Computed values

Crystal & Symmetry & System & Method & Remark & Result & measured \\
\hline
O3 Se1 Sr1 & P21/m, No. 11 & - & revPBE+D3(BJ) & - & harmonic mean of the directional hole effective masses 1.940 mₑ & - \\
Hf1 Se2 & - & two-dimensional (2D) nanosheet, two stacked monolayers, same orientation, selenium above deeper-lying selenium & DFT (LDA) & - & EA 5.32 eV & - \\
Bi2SeTe2 & - & sheet, two layers, turned 180°, Te over Se & HSEsol & - & computed minimum vertical band gap 1.139 eV & - \\
O6 Sn1 Sr2 Zr1 & P4/mmm, No. 123 & - & DFT-PBE & - & mean atomic volume 14.2 Å³/atom & - \\
TiS2 & - & sheet, two layers, parallel, S over S & DFT (LDA) & - & mean density of states in a window of roughly ±0.2 eV centred on EF 0.163 states/eV per atom & - \\
C2 K2 Pt1 & P-3m1, No. 164 & - & DFT-PBEsol & doubtful & harmonic mean of the directional hole effective masses 0.462 mₑ & - \\
SbNbC2 & - & sheet, two layers, turned 180°, Sb over Sb & PBE+D3(BJ) & doubtful & EA 5.46 eV & - \\
SnPbGe2P2As2 & Cm & 1 + 1 superlattice & DFT-PBEsol & - & mean atomic volume 21.3 Å³/atom & - \\
ordered GeS0.25Se0.75 & Pm, No. 6 & - & TASK & - & computed Eg 1.33 eV & GeS0.25Se0.75 (alloy, Pnma): band gap 1.27 eV (nanostructure, diffuse reflectance) \\
Al2 Cu1 Ni2 Ru1 Ti2 & P4mm, No. 99 & superlattice period 2 + 2 & DFT (LDA) & - & computed Eg 0.00 eV & - \\
Nb6InPt & P-4m2 & 2 + 2 superlattice & DFT-r2SCAN & - & density ρ 10.04 g/cc; average nearest-neighbor distance 2.647 Å; unit cell dimension a 5.217 Å; c 10.55 Å; average distance d_avg from Pt to the 12 nearest atoms 2.898 Å; average distance d_avg from In to the 12 nearest atoms 2.957 Å & - \\
Bi1 Sb1 Te3 & - & two-dimensional (2D) nanosheet, bilayer, 180° twist, Te above subsurface Te & r2SCAN+D4 & doubtful & EA 4.10 eV & - \\
Zn2TeS & P-4m2 & - & DFT-PBE & - & formation energy per atom -0.57 eV per atom & - \\
In1 Ni2 Sb1 & Pmn21, No. 31 & - & DFT-PBEsol & - & mean density of states in a window of roughly ±0.4 eV centred on EF 0.398 states/eV per atom & - \\
calcite-type ZnCO3 & - & - & MACE-MPA-0 (machine-learned potential) & - & mean atomic volume 9.9 Å³/atom & volume 9.39 Å³/atom (diffraction) \\
Gd1 Ge2 La1 Sn2 & Pmm2, No. 25 & superlattice period 2 + 2 & MACE-MPA-0 (machine-learned potential) & - & mean atomic volume 26.6 Å³/atom & - \\
Cl1 Cs1 I2 Sn1 & Pmmm, No. 47 & - & DFT-PBE & - & CBM effective mass 0.80 mₑ & - \\
Co2 Fe1 Mn1 Ni2 Pt2 & P4/mmm, No. 123 & superlattice period 2 + 2 & DFT-PBE & - & mean atomic volume 12.6 Å³/atom & - \\
Ag1 Au1 Cu1 In1 & P4/mmm, No. 123 & superlattice period 1 + 1 & DFT-PBEsol & - & formation energy per atom -0.07 eV per atom & - \\
Cr1 N4 V1 W2 & P2/m, No. 10 & superlattice period 1 + 1 & PET-OMat-S (machine-learned potential) & - & Hill-averaged shear modulus GH 226.2 GPa; modulus of elasticity (Hill average) 553.3 GPa; highest zone-center phonon frequency of the computed cell 641.7 cm-1; Poisson's ratio from the Hill-averaged bulk and shear moduli 0.223; longitudinal wave velocity of the polycrystalline aggregate 7.380 km/s; transverse wave speed cT in a polycrystalline solid 4.407 km/s & - \\
Al1 Ga1 N1 P1 & Pm, No. 6 & superlattice period 1 + 1 & DFT-PBE & - & density ρ 3.742 g/cc; average nearest-neighbor distance 2.062 Å; unit cell dimension a 6.093 Å; b 3.518 Å; c 6.200 Å; conventional unit cell angle β 108.9 degrees & - \\
ordered In0.5Ga0.5Te & - & two-dimensional (2D) nanosheet & PBE+D3(BJ) & doubtful & EA 3.87 eV & - \\
C1 Gd1 & Fm-3m, No. 225 & - & DFT-HSE06 & - & largest single-site spin moment (m_max) 6.891 Bohr magnetons & - \\
Cd1 I1 Mn1 P1 & P3m1, No. 156 & - & DFT (LDA) & doubtful: it includes the strain energy of another functional's geometry & formation energy per atom 0.03 eV per atom & - \\
C1 N1 Ta1 W1 & Pmm2, No. 25 & - & SCAN & - & mean density of states in a window of roughly ±0.4 eV centred on EF 0.103 states/eV per atom & - \\
S2 Sn1 & - & two-dimensional (2D) nanosheet, bilayer, one layer rotated by 180°, S directly above S & HSE06@PBE & - & EA 5.06 eV & - \\
ordered In0.5Al0.5P & Pmc21, No. 26 & - & DFT-PBEsol & - & harmonic mean of the directional hole effective masses 0.315 mₑ & - \\
Bi2 Mn1 Te4 & - & two-dimensional (2D) nanosheet, bilayer, parallel stacking, Te over Te & PBE+rVV10L+U & - & ionisation energy 4.74 eV & - \\
ordered In0.5Ga0.5S & - & two-dimensional (2D) nanosheet & r2SCAN+D3(BJ) & - & computed Eg 2.44 eV & - \\
Ge2 W1 & I4/mmm, No. 139 & - & DFT (LDA) & - & elastic stiffness coefficient c33 408.9 GPa; elastic stiffness coefficient c44 158.2 GPa; Poisson's ratio from the Hill-averaged bulk and shear moduli 0.198; longitudinal wave velocity of the polycrystalline aggregate 5.675 km/s; transverse wave speed cT in a polycrystalline solid 3.482 km/s; Debye temperature ΘD from the average sound velocity 468.0 K & - \\
Ge1 Ni1 Pd1 Si1 & P21, No. 4 & superlattice period 2 + 2 & SCAN & - & computed Eg 0.00 eV & - \\
ordered Ga0.5Al0.5As & P3m1, No. 156 & - & DFT-PBEsol & - & CBM effective mass 0.07 mₑ & - \\